Within PBEsol, BaSrZr2O6 [Amm2] is found to have a cell volume per atom of 14 Å^3/atom.

Within PBE, W4Mn [R-3m] (P = 4.5 GPa) is found to have a cell volume per atom of 15 Å^3/atom.

Within r²SCAN, InBN2 [C2/m] (remark: doubtful: the gap is so narrow that the bands may be inverted) is found to have a CBM effective mass of 0.20 m_e.

Zn5Se2Te3 [R3m] (-1.2% biaxial strain in the (0001) plane) was studied in MACE-MPA-0 (machine-learned potential), where its energy difference ΔE with respect to the unstrained lattice equals 2.477 meV atom⁻¹ and its average in-plane stress (σxx + σyy)/2 (tensile > 0) equals -1.224 GPa.

Ni3O2F4 [Pmn21] was studied in r²SCAN (remark: not the ground state), where its net magnetization equals 0.9 μB/atom.

Experiment gives InSb (P63mc) a = 4.571, c = 7.522 Å (nanostructure, X-ray diffraction). Experiment gives InSb (cubic, F-43m) a density of 5.775 g/cm³ (300 K). Within PBEsol, wurtzite InSb is found to have a unit-cell parameter a of 4.598 Å, a unit-cell parameter c of 7.566 Å, a crystal density of 5.671 g cm⁻³ and a mean distance to the closest neighbouring atom of 2.821 Å.

La3Pt3As4 [I-43d] was studied in PBEsol, where its formation energy from the elements equals -1.0 eV per atom.

TlAl2P3 [I-4m2] was studied in LDA, where its formation energy from the elements equals -0.3 eV per atom.

Within PBE, VWN2 [Pmm2] is found to have a cell volume per atom of 10 Å^3/atom.

In the lab, H2CdO2 (Cm) shows b = 10.223 Å (X-ray diffraction, on the paper's own axes). In the lab, unstrained H2CdO2 (γ, monoclinic Im, Cm) shows a density of 4.81 g/cm³ (powder, directly measured density, not X-ray). monoclinic H2CdO2 (uniaxial strain ε = +2% along [100]) was studied in PBEsol, where its unit-cell parameter a equals 6.709 Å, its lattice parameter b equals 9.993 Å, its unit-cell parameter c equals 3.437 Å, its crystal density equals 4.927 g cm⁻³, its mean distance to the closest neighbouring atom equals 1.250 Å and its minimum first-shell coordination distance d_min of O equals 0.986 Å.

Within PBE+D3(BJ), ZrPtS4 [P2/m] is found to have a lowest zone-centre optic mode frequency (negative when imaginary) of -118.9 cm^-1.

Within PBEsol, ScYAl2O6 [R32] (P = 6 GPa) is found to have a volume change of -2.733 %.